Computed values

DFT-HSE06 run on scandium disilicate in P-1 finished: computed Eg (direct) = 5.83 eV
DFT-HSE06 run on Ag2 Ce1 K2 S4 in C2/m finished: computed Eg (direct) = 1.66 eV
DFT-HSE06 run on Ba2LaTaO6 in C2/m finished: computed Eg (direct) = 5.20 eV
HSE06+D3 run on Bi4GeTe7 in P-3m1 finished: computed Eg (direct) = 0.73 eV, ρ = 8.00 g/cm³, energy above the convex hull of competing phases = 4 meV/atom; vs expt.: band gap 0.17 eV (layered, alternating Bi2Te3 quintuple and GeBi2Te4 septuple layers, PbBi4Te7 type, single crystal, 23 K, ARPES), density 7.61 g/cm³ (hexagonal)